When the (001) face of MgC₂ (I4/mmm, #139) (16.9 Å film) is calculated with DFT (LDA), the CBM depth below vacuum is 5.09 eV. We ran DFT-PBEsol on Ge substituting for Ga in GaAlPSb (R3m) (1 in 7) and found that its a-axis length is 4.073 Å, its c is 20.54 Å, its average distance from the dopant site to its 4 nearest neighbors is 2.581 Å and its volume change per atom is -0.149 %. We ran RPBE on the (001) face of MnSe (Fm3̄m, #225) (13.1 Å film) (remark: not the ground state; doubtful: it includes the strain energy of another functional's geometry) and found that its surface energy γ is 0.06 J/m². When Zn_Ga in ordered In₀.₅Ga₀.₂₅Al₀.₂₅Sb (R3m, #160) (1 in 4) is calculated with PET-OMat-S (machine-learned potential), the ΔE_sub is 0.21 eV. When ordered In₀.₅Ga₀.₅As₀.₇₅Sb₀.₂₅ (Cm, #8) is calculated with DFT-PBEsol (remark: doubtful), the Debye temperature from elastic constants is 258.3 K. Experimentally, Cd0.2Zn0.8Se (alloy, zincblende, F-43m) has a band gap of 2.37 eV (film, 300 K, spectroscopic ellipsometry). We ran DFT-PBEsol on the (100) face of ordered Cd₀.₂Zn₀.₈Se (I4̄m2, #119) (4.0 Å film) and found that its calculated direct band gap is 2.131 eV. We ran r2SCAN+D3(BJ) on Cu₂SO₄ (Fddd, #70) (remark: doubtful) and found that its directional harmonic mean hole mass ⟨1/m_h*⟩⁻¹ is 2.419 m0. When Al_Si (site 4 of 5) in SnSi₅Ge₆ (Pm, #6) (1 in 10) is calculated with DFT-PBE, the calculated energy separation between the highest filled and lowest empty states is 0.000 eV. When Cu_Ag⁰ in Cu₃AgBr₄ (P4̄2m, #111) (under -2% of biaxial strain in the (001) plane (on the ordered crystal's own axes), 32-atom cell, from the pure elements) is calculated with DFT-PBE, the formation enthalpy is 0.15 eV. When a (110)-oriented film of PdAl (about 9 Å thick, with Ca for the outermost Al) is calculated with DFT-PBEsol, the mean nearest-neighbour distance is 2.603 Å, the vertical distance between the top and bottom atoms is 8.024 Å and the separation between a replacement atom and the closest atom in the rest of the thin film is 2.813 Å. When the (100) face of RuCoGeSi (P2₁, #4) (13.9 Å film) is calculated with DFT-PBEsol, the work function Φ is 4.41 eV. When Al_Ge in a sheet of GeS (1 in 16) is calculated with PBEsol+D3, the work function Φ is 3.83 eV. We ran DFT-PBEsol on a neutral Sc vacancy (site 1 of 2) in Sc3In2N5 (R-3m) (30-atom cell, from the pure elements) (remark: doubtful: it includes the strain energy of another functional's geometry) and found that its formation enthalpy is 9.63 eV. When the (010) surface of CaAg (Cmcm) (22.8 Å film) is calculated with DFT-r2SCAN (remark: doubtful: it includes the strain energy of another functional's geometry), the surface energy γ is 0.61 J/m². When ordered AlP₀.₅As₀.₅ (R3m, #160) is calculated with MACE-MPA-0 (machine-learned potential), the isotropic shear modulus μ (Hill approximation) is 39.01 GPa, the VRH Young's modulus is 102.4 GPa, the stiffness matrix element C11 is 152.0 GPa, the stiffness matrix element C12 is 64.47 GPa, the stiffness matrix element C13 is 55.80 GPa and the stiffness matrix element C33 is 162.4 GPa. We ran HSEsol on a two-dimensional crystal of SnPtS₂Se₂ and found that its CBM depth below vacuum is 4.52 eV. When a neutral Cs vacancy in CsI (Fm-3m) (32-atom cell, Cs-rich) is calculated with MACE-MPA-0 (machine-learned potential), the formation enthalpy is 2.24 eV. When MnAs2O6 (P-31m) is calculated with DFT-PBE, the largest local spin magnetic moment μ_spin is 4.852 Bohr magnetons. We ran DFT-PBEsol on Tl₂BiSbTe₄ (P1̄, #2) and found that its a-axis length is 4.456 Å, its b-axis length is 7.723 Å and its c is 8.127 Å. When the (010) face of TiGeO₄ (Cmmm, #65) (9.6 Å film) is calculated with DFT-PBEsol, the CBM depth below vacuum is 6.69 eV. When a sheet of Pb2Pt2S3Se5 is calculated with DFT-PBE (remark: doubtful), the IP is 5.73 eV. We ran PET-OMAD-S (machine-learned potential) on ordered In₀.₅Al₀.₅N (Pmn2₁, #31) and found that its bulk modulus K is 160 GPa. When the (0001) face of NaMo₃Se₃ (P6₃/m, #176) (9.0 Å film) is calculated with vdW-DF-cx (remark: doubtful: it includes the strain energy of another functional's geometry), the surface energy γ is 1.23 J/m². When Bi₂RuFeO₆ (R3, #146) is calculated with MACE-MPA-0 (machine-learned potential), the bulk modulus K is 77 GPa. When Ti substituting for Hf in Hf2Au (I4/mmm) (under -0.75% of biaxial strain in the (001) plane, 1 in 18) is calculated with AM05, the density of states N(E) averaged over approximately E_F ± 0.4 eV is 0.498 states/eV per atom. We ran HSE06@PBE on NaBiSe₂ (Fd3̄m, #227) and found that its calculated direct band gap is 2.102 eV. We ran r2SCAN+rVV10 on LiPd₇ (Fm3̄m, #225) (remark: doubtful) and found that its density of states N(E) averaged over approximately E_F ± 0.4 eV is 1.112 states/eV per atom. When TaNbC (P3m1) is calculated with SCAN, the density of states N(E) averaged over approximately E_F ± 0.4 eV is 0.301 states/eV per atom. We ran DFT-HSE06 on V_Sc⁰ in Sc₂InN₃ (I4/mmm, #139) (30-atom cell) (remark: doubtful: the moment doesn't fit the electron count, so bands are partly filled on this k-mesh) and found that its calculated maximum gap around the Fermi energy is 1.537 eV, its calculated energy separation between the highest filled and lowest empty states is 0.000 eV, its total magnetization of the cell is 2.748 Bohr magnetons and its largest local spin magnetic moment μ_spin is 0.374 Bohr magnetons. We ran DFT-PBEsol on a two-dimensional crystal of ZrTe₂ (P3̄m1, #164) (3 layers) and found that its work function Φ is 4.96 eV. We ran DFT-PBE on the (010) face of ordered Nb₀.₅Ta₀.₅Si (Amm2, #38) (4.9 Å film) and found that its calculated energy band gap is 0.00 eV. Experimentally, ZnIn2S4 (hexagonal layered, P63mc) has a band gap of 2.88 eV (few layers, 20 layers, optical absorption). When a two-dimensional crystal of hexagonal ZnIn₂S₄ (P6₃mc, #186) (2 layers) is calculated with PBE+D3(BJ), the calculated energy band gap is 0.00 eV.